Computed values

At the HSEsol level, Sc₃MgGa₂ (No. 123) shows a computed E_g of 0.00 eV.
At the r2SCAN+rVV10 level, SnGe₃Se₃Te (No. 6) shows a computed E_g of 0.75 eV.
At the HSE level, Al4PAs3 (C2/m) shows a computed E_g of 0.00 eV.
According to HSE, ordered Ta₀.₅Nb₂.₅Fe (No. 139) has a computed E_g of 0.00 eV.
At the HSEsol level, ZnNi₂In (No. 123) shows a computed E_g of 0.00 eV.
At the HSE level, VAu₄ (No. 139) shows a computed E_g of 0.00 eV.
At the LDA level, rutile GeO2 (P42/mnm) (+1.6% uniaxial strain along [001]) shows a computed E_g of 1.11 eV. In the lab, unstrained GeO2 (rutile, P42/mnm) shows a band gap of 4.68 eV (10 K, optical absorption).
According to GGA-PBEsol, Be₂Zn₄S₅Se (No. 156) has a computed E_g of 1.92 eV.
According to HSE, dipotassium diselenide (No. 187) (on the lattice of RbSe) has a computed E_g of 1.61 eV.
According to HSE, Ga4Al3PAs6 (R3m) (-1.5% uniaxial strain along [0001]) has a computed E_g of 1.75 eV.
According to DSH, Mg₄ZrSnO₈ (No. 10) has a computed E_g of 6.88 eV.
At the HSE level, B20 RuGe (P213) (-3% uniaxial strain along [001]) (remark: doubtful) shows a computed E_g of 0.40 eV. Measurements on unstrained RuGe (B20 cubic, P213) find a band gap of 0.15 eV (ceramic, electrical resistivity).
According to HSE, K₂Ag₄BiAs (No. 25) has a computed E_g of 0.00 eV.
According to r²SCAN, antifluorite potassium sulphide (+2% uniaxial strain along [111]) has a computed E_g of 2.73 eV.
At the HISS+SOC level, PbGe (No. 8) (at 3 GPa) shows a computed E_g of 0.00 eV.
At the HISS level, In₂GaAs₂Bi (No. 8) shows a computed E_g of 0.00 eV.
According to HISS+SOC, SrLaS₂F (No. 129) has a computed E_g of 1.38 eV.
At the r2SCAN+D3(BJ) level, BiSb₃S₂Te₄ (No. 160) shows a computed E_g of 0.66 eV.
According to GW (G0W0@r2SCAN), BeCd₂SeTe₂ (No. 44) has a computed E_g of 1.99 eV.
According to HSE, Cu (Fm-3m) has a computed E_g of 0.00 eV. When it is measured, the band gap is 0 eV (a metal, no gap).
According to N12, MgZn8 (I4/mmm) has a computed E_g of 0.00 eV.
According to r2SCAN0, Al3NPAs (P3m1) (at 4 GPa) has a computed E_g of 1.20 eV.
At the evGW0@r2SCAN level, RbMgAuSe₂ (No. 67) shows a computed E_g of 3.43 eV.
According to r2SCAN+rVV10, CaPd₂SiAs (No. 107) has a computed E_g of 0.00 eV.
At the HSE level, Au₂Al₂SeS₃ (No. 1) shows a computed E_g of 1.34 eV.
At the vdW-DF-C09 level, NaLi₂YP₂ (No. 164) shows a computed E_g of 0.38 eV.
According to rVV10, In₄TeSe₂S (No. 8) (remark: doubtful: the gap is so narrow that the bands may be crossed or inverted) has a computed E_g of 0.12 eV.
According to HSE, Al₂ScZn (No. 216) has a computed E_g of 0.00 eV.
At the MS-PBEl level, MgTiSe₃ (No. 148) (on the lattice of MgSiSe3) shows a computed E_g of 0.63 eV.
According to evGW@r2SCAN, Ga4AlSb3As2 (Imm2) has a computed E_g of 1.22 eV.
At the r²SCAN level, Zr₂InN (No. 194) (+1.5% uniaxial strain along [0001]) shows a computed E_g of 0.00 eV.
At the TPSSh level, InGeCrF₆ (No. 143) (-0.75% uniaxial strain along [11-20]) shows a computed E_g of 2.97 eV.